Simulation summary

PET-OMat (a learned potential that was trained on PBE), at its own relaxed structure and not DFT's run on B11 ZrAg in P4/nmm finished: formation energy from the elements = -0.1 eV/atom
r²SCAN run on NdScO3 in Pnma finished: average volume per atom = 13 Å^3/atom [lab value: volume 12.91 Å³/atom (diffraction)]